Simulation summary

AsGaInN in P3m1, No. 156 / PBE+D3 (remark: without LO-TO splitting) / highest-frequency Γ mode without LO–TO splitting 536 cm⁻¹
AlGa3N4 in P3m1, No. 156, (10-10) plane strained biaxially by +1.2% / r2SCAN / calculated band gap Eg 2.6 eV; vs lab value: Al0.25Ga0.75N (alloy, amorphous): optical gap 4.1 eV (film, from transmission cutoff near 300 nm, UV-visible transmission)
Au3Ni3Sn2 in R-3m, No. 166, +3% equibiaxial strain in (10-10), other strain components zero / PBEsol / mean density of states in a window of roughly ±0.2 eV centred on EF 0.505 states/eV per atom / total energy per atom referenced to zero strain 21.77 meV per atom / average in-plane stress (σxx + σyy)/2 (tensile > 0) 6.811 GPa
paraelectric hexagonal GaO3Y / LDA (remark: doubtful: it includes the strain energy of another functional's geometry) / formation energy -3.1 eV per atom
Br2CsIPb in P4/mmm, No. 123, (100) plane strained biaxially by +0.8% / PET-OMat-S (machine-learned potential) / total energy per atom referenced to zero strain 0.767 meV per atom / average in-plane stress (σxx + σyy)/2 (tensile > 0) 0.326 GPa
F6NiPt in R-3, No. 148, (0001) plane strained biaxially by +0.75% / LDA+U / total magnetic moment per atom 0.2 μB/atom; vs lab value: unstrained F6NiPt (LiSbF6 type, R-3): saturation moment per atom 0.136 μB (4.2 K, magnetization vs 1/H)
Ag2Se in Cmcm, No. 63, unrelaxed symmetry: Cmcm / SevenNet-0 (machine-learned potential) / compression modulus 23 GPa
cubic BP, -1.5% axial strain in the [111] direction / HSE06@PBE / calculated Eg (direct) 4.124 eV; vs lab value: BP (F-43m): smallest direct gap 4.25 eV (film, photo- and electroreflectance)
Fe3Ge2 in P-6m2, No. 187 / LDA / mean density of states in a window of roughly ±0.2 eV centred on EF 0.971 states/eV per atom / spin polarization around the Fermi energy -33.97 % / max. atomic spin moment ms 1.768 μ_B / Hill-averaged shear modulus GH 81.58 GPa / aggregate Young's modulus Y (VRH) 212.0 GPa / C11 291.6 GPa
Ba2O6SnZr in P4/mmm, No. 123, at the lattice parameters of Pb2ZrSnO6 / PBE (remark: doubtful) / directional harmonic mean hole mass ⟨1/mh*⟩⁻¹ 1.291 m₀
S8Ti3Zr in C222, No. 21 / SevenNet-l3i5 (machine-learned potential) / cell volume per atom 21 Å^3/atom
AgGaSeTe in P4mm, No. 99, at the lattice parameters of InGaSeTe / PBEsol / average nearest-neighbor distance ⟨dNN⟩ 2.883 Å / avg. NN distance at the Ag site (13 neighbors) 3.236 Å
O6Si2Sn in C2, No. 5, (100) plane strained biaxially by +2.4% / SCAN / calculated band gap Eg 4.0 eV
Au5Cu3Sn8 in C2/m, No. 12, (001) plane strained biaxially by -0.75% / MACE-MPA-0 (machine-learned potential) / cell volume per atom 22 Å^3/atom
TiNbPt4Al2 in P4/mmm / PET-OMat-S (machine-learned potential) / compression modulus 189 GPa
O10TaTi5 in Amm2, No. 38 / LDA (remark: doubtful: it includes the strain energy of another functional's geometry) / formation energy -3.2 eV per atom
CuFe in P-6m2, No. 187, at the lattice parameters of NiFe / PBE / total magnetic moment per atom 1.1 μB/atom; vs lab value: unstrained CuFe (alloy, Fm-3m): saturation moment per atom 1.162 μB (0 K, saturation magnetization)
K3Li2VF9 in Amm2 / PBE+U / total magnetic moment per atom 0.1 μB/atom
In2SSb2Te5, two-dimensional crystal, at the lattice parameters of Bi2Sb2STe5 / PBE (remark: doubtful) / E_vac − E_VBM 5.5 eV
Al2C2Mo3Ti in P3m1, No. 156, [0001] axis strained by +2%, remaining dimensions unchanged / LDA (remark: doubtful: the k-mesh, or the interpolation on it, may be too coarse) / mean density of states in a window of roughly ±0.2 eV centred on EF 0.401 states/eV per atom
In3Sn in Cmmm / PBE / cell length a 7.213 Å / lattice constant b 9.068 Å / length of lattice vector c 3.380 Å / theoretical density 6.958 g/cc / average nearest-neighbor distance ⟨dNN⟩ 3.354 Å / shortest bond length from In to its first coordination sphere 3.354 Å
L10 FeNi, (001) plane strained biaxially by +1% / PW91 / total magnetic moment per atom 1.6 μB/atom; vs lab value: unstrained Fe0.5Ni0.5 (alloy, Fm-3m): saturation moment per atom 1.69 μB (experimental value quoted from Swartzendruber et al.)
GeSi3 in P3m1, No. 156 / PBEsol / formation energy 0.0 eV per atom
B82 InNi2 / LDA (VWN) / mean density of states in a window of roughly ±0.2 eV centred on EF 0.686 states/eV per atom